Calculated properties

According to r2SCAN, GeHfO$_3$ in Amm2 has a computed bandgap energy of 2.81 eV.
Experimentally, SbNbO4 (Pna21) has a band gap of 3.12 eV (powder). According to PBEsol, SbNbO4 in P21/c (started as P21/c) has a computed bandgap energy of 2.09 eV.
At the PBEsol level, HfSiSe in P4/nmm ((001)-plane biaxial strain: -1%) shows a computed bandgap energy of 0.00 eV.
According to GW (G₀W₀@LDA), CsLi$_3$S$_2$ in P$\bar{3}$m1 has a computed bandgap energy of 4.42 eV.
Measurements on unstrained ReO3 (Pm-3m) find a band gap of 0 eV (a metal, no gap). According to PBE, ReO$_3$ in P6$_3$22 ((0001)-plane biaxial strain: -1.5%) has a computed bandgap energy of 0.00 eV.
According to PBEsol, Mo$_3$Mn$_3$Pt$_2$ in P$\bar{6}$m2 (under uniaxial strain of +2.4% in the [1$\bar{1}$00] direction) has a computed bandgap energy of 0.00 eV.
At the HSE06 level, SnRuSe4 in Cmmm shows a computed bandgap energy of 0.00 eV.
At the HSE06@PBE level, Ta3NbN4O4 in Cm (+2% biaxial strain in the (001) plane) shows a computed bandgap energy of 3.33 eV.
According to AM05, Ag$_4$InBi in P$\bar{6}$m2 (at p = 8 GPa) has a computed bandgap energy of 0.00 eV.
At the PBE0 level, Sc2In3AlN6 in Fmmm (Fmmm order with 67% unlike pairs) shows a computed bandgap energy of 2.63 eV.
At the PBE0@PBE level, WMoS$_3$Se in P3m1 (at p = 3 GPa) shows a computed bandgap energy of 1.65 eV.
According to HSE06, ScBi$_2$FeO$_6$ in R3 has a computed bandgap energy of 3.32 eV.